DFT results

formula  symmetry  system  observed  method  remark  result
ZrTiNSe  R3m  -  -  r²SCAN  -  ρλ perpendicular to the c-axis 12.38 10⁻¹⁶ Ω m²; c-axis resistivity scaling figure of merit (ρ_0λ) 13.01 10⁻¹⁶ Ω m²
Ag3Sb  Pmmn  +0.75% biaxial strain in the (010) plane  -  PET-OMat-S (machine-learned potential)  without LO-TO splitting  ω_max(Γ) 130 1/cm
Fe3GaZn2  P6/mmm  -  -  LDA  not the ground state  net magnetic moment μ 0.00 μB per atom
K2CaCd2Te4  No. 12  -  -  SOGGA11  -  volume per atom 39.8 Å³/atom
MgCdZn3S5  No. 160  biaxially strained by +1% in the (0001) plane  -  PET-OMat-S (machine-learned potential)  -  strain energy per atom 1.564 meV atom⁻¹; half-trace of the in-plane stress tensor (compression negative) 1.132 GPa
LuRuZn2  No. 139  -  -  optB88-vdW  -  volume per atom 16.5 Å³/atom
ZrTiO4  Pc  -  ZrTiO4 (alloy, Pbcn): band gap = 3.65 eV (diffuse reflectance at room temperature)  optB88-vdW+U  -  calculated band gap 3.36 eV
K3AuI2  I4/mmm  -  -  GGA-PBEsol  -  calculated minimum direct energy gap 3.095 eV
CdZn4S4Se  No. 160  -  -  PET-OMAD-S (machine-learned potential)  -  volume per atom 20.8 Å³/atom
Zr4PtCu  No. 97  -  -  GGA-PBEsol  -  volume per atom 19.0 Å³/atom
NbSnS4  No. 10  -  -  optPBE-vdW  -  volume per atom 22.9 Å³/atom
In4GeSb2S  No. 121  -  -  PET-MAD-S 1.6 (machine-learned potential)  -  volume per atom 31.2 Å³/atom
MgZn6O7  No. 44  -  -  MACE-MPA-0 (machine-learned potential)  -  volume per atom 12.4 Å³/atom
Cs3RbNa2As2  No. 156  constrained to the Cs3RbNa2P2 lattice  -  B3PW91  -  calculated band gap 1.31 eV
VPbO2  No. 166  -  -  r²SCAN  without LO-TO splitting  ω_max(Γ) 516 1/cm
Zn5S2SeTe2  No. 160  +0.5% uniaxial strain parallel to [1-100]  -  HSE06  -  volume per atom 24.2 Å³/atom
Y3Ni2Au  No. 123  constrained to the Y3Ni2Cu lattice  -  HSE06  -  calculated band gap 0.00 eV
Ba3CaSe4  No. 123  uniaxial strain ∥ [110]: -4.5%, transverse dimensions constant  -  r²SCAN  -  average nearest-neighbor distance ⟨d_NN⟩ 3.093 Å; shortest bond length from Ba to its first coordination sphere 3.114 Å; longest Ba–X distance (X = first-shell neighbor) 3.416 Å
MgZn5O6  No. 164  -  -  mBEEF  doubtful: the cell isn't fully relaxed  ΔE_f -1.71 eV/atom
TaPd  No. 129  +3% biaxial strain in (001), no Poisson relaxation  -  PET-OMat-S (machine-learned potential)  -  strain energy per atom 38.19 meV atom⁻¹; half-trace of the in-plane stress tensor (compression negative) 11.52 GPa
WTiV2C4  No. 25  -  -  MS2  doubtful: it includes the strain energy of another functional's geometry  ΔE_f -0.07 eV/atom
GeSiO4  No. 14  -  -  r²SCAN  -  volume per atom 8.5 Å³/atom
Mg2Zn3STe4  No. 160  -  -  MS-B86bl  -  electron band mass 0.14 m₀
BSiPN4  No. 146  -  -  PBEsol+D3  -  ΔE_f -1.10 eV/atom